When TbNiGe3(131) (space group Cmmm, orthorhombic) is calculated with r2SCAN (remark: on (131), next to Ni), the barrier to splitting adsorbed CH4 in r2SCAN is 1.25 eV, the barrier to splitting gaseous CH4 in r2SCAN is 1.034 eV and the transition-state energy for splitting CH4 in r2SCAN is 1.03 eV.
When Mg2HgZn2Se5 (space group I-4m2) is calculated with HSE06, the computed least direct gap is 1.92 eV.
When the (150) surface of Ca2InN (space group Cmcm) is calculated with LDA, the work function is 3.18 eV.
We ran r2SCAN on fcc Th (no spin) and found that its volume is 32.0 Å³/atom. As measured, Th (Fm-3m) has a volume of 32.86 Å³/atom (diffraction).
We ran a hydrogen-like model (on r2SCAN+rVV10's band mass) on P on Te's site in BiSb7Te12 (space group C2/m) (remark: a hydrogen-like estimate) and found that its defect's acceptor level, above the valence-band top is 0.00 eV and its defect's deepest level, from the nearer band edge is 0.00 eV.
We ran the Hubbard-I limit (on PBEsol, with multiplets scaled to measurement) on Dy2MgSe4 (space group Fd-3m) and found that its f ion's valence in the Hubbard-I limit is 3 and its energy to bring an electron from the filled bands into the f shell, in the Hubbard-I limit is 3.4 eV.
We ran r2SCAN on the (10-11) surface of Pr2Rh3Ge (space group R-3m) and found that its surface energy is 1.39 J/m2.
When Ac2O3 (space group P-3m1, trigonal) is calculated with DD-r2SCANH with spin-orbit coupling, the excess of the least direct gap over the band gap by DD-r2SCANH is 0.38 eV.
When Ag2HgGeTe2S2 (space group P1, triclinic) is calculated with r2SCAN, the electronic permittivity by r2SCAN is 10.16.
We ran r2SCAN+rVV10 on La4Bi2O (space group I4mm, tetragonal) and found that its elongation of the equilibrium shape is 1, its flatness of the equilibrium shape is 1.1, its share of the equilibrium shape on its main form of face is 30 %, its mean surface energy of the equilibrium shape is 0.861 J/m², its formation energy of a 5 nm particle is -1.436 eV per atom and its sphericity of the equilibrium shape is 0.95.
We ran r2SCAN+rVV10 on CdBr2(0001) (space group P63mc, hexagonal) and found that its surface energy is 0.11 J/m2.
We ran r2SCAN on Ca3Al2O6(21-31) (space group R-3, rhombohedral) and found that its surface energy is 1.22 J/m2.
We ran the study of adsorption in HSE06+D4 (starting from r2SCAN's structures) on half-Heusler MgAuSn(110) and found that its adsorption energy of H by HSE06+D4 is -0.177 eV.
When the (231) surface of ScAg4 (space group I4/m) is calculated with r2SCAN, the surface energy is 1.30 J/m2.
We ran HSE06 on RbBSe3 (space group P21/c) and found that its computed least direct gap is 2.63 eV and its computed band gap with spin-orbit coupling is 2.52 eV.
When TbFe2Al (space group P-3m1) is calculated with r2SCAN (remark: 4f moments left out), the net magnetic moment is 1.08 μB/atom.